Computed values

- sodium manganese(III) oxide (#2): CHGNet 0.3.0 (machine-learned potential) volume 11.3 Å³/atom; vs expt.: NaMnO2 (C2/m): volume 10.70 Å³/atom (diffraction)
- BaSeTe (#9): DFT (PBEsol) volume 36.1 Å³/atom
- HfZrSiGeO8 (#119), ε_[110] = +1.5%, uniaxial: PET-OMat-S (machine-learned potential) volume 11.6 Å³/atom
- ordered Hf0.5Zr0.5N (#12), ε_[010] = -2.4%, uniaxial: DFT (PBE) volume 11.8 Å³/atom
- Sr2HfTiO6 (#83), -0.75% equibiaxial strain in (001): MACE-MPA-0 (machine-learned potential) volume 13.0 Å³/atom
- InGaNAs (#6), ε_[010] = +1%, uniaxial: DFT (PBEsol) volume 18.6 Å³/atom
- PbSiP2 (#160), -0.8% equibiaxial strain in (0001): optB88-vdW volume 26.9 Å³/atom
- AlB2-type calcium disilicide: SevenNet-0 (machine-learned potential) volume 20.5 Å³/atom; vs expt.: CaSi2 (P-3m1): volume 22.25 Å³/atom (diffraction)
- Si3GeSn2 (#44), ε_[001] = +1.6%, uniaxial: GFN1-xTB (tight binding) volume 25.6 Å³/atom
- Cu2InGaSe4 (C2): MACE-MPA-0 (machine-learned potential) volume 24.0 Å³/atom
- In3Ga2AlN6 (#8): rev-vdW-DF2 volume 13.7 Å³/atom
- silver metaantimonate (#167): DFT (PBEsol) volume 11.9 Å³/atom; vs expt.: AgSbO3 (Fd-3m): volume 13.44 Å³/atom (298 K, diffraction)
- ZnTlGaO4 (#160), ε_[11-20] = -2%, uniaxial: PET-OMAD-S (machine-learned potential) volume 12.2 Å³/atom
- B1 lithium chloride: DFT (PBE) volume 17.0 Å³/atom; vs expt.: volume 17.00 Å³/atom (diffraction)
- MgZn2O3 (Cm), -1% biaxial strain in the (010) plane: DFT (PBE) volume 12.2 Å³/atom
- Sr4PtO6 (#167): SevenNet-0 (machine-learned potential) volume 15.3 Å³/atom; vs expt.: volume 14.81 Å³/atom (diffraction)
- Hf2Ni2Sn (#127): DFT (PBE) volume 17.0 Å³/atom
- cadmium difluoride (#136): DFT (PBE) volume 16.1 Å³/atom; vs expt.: CdF2 (Fm-3m): volume 13.03 Å³/atom (diffraction)
- Zr2WSiO8 (#160), ε_[0001] = +1.5%, uniaxial: r2SCAN meta-GGA volume 26.0 Å³/atom
- Fe3NiB4 (#44), ε_[001] = -3%, uniaxial: DFT (PBEsol) volume 7.7 Å³/atom
- LaNiSi2 (#63): DFT (PBE) volume 18.1 Å³/atom
- HfTiCl8 (P2), -1.5% uniaxial strain along [001]: optB88-vdW volume 25.5 Å³/atom
- LaYSc8Ga2N12 (#12): PET-OMat-S (machine-learned potential) volume 12.3 Å³/atom
- luzonite Al0.25Ga0.75As (#215): PET-OMat-S (machine-learned potential) volume 23.8 Å³/atom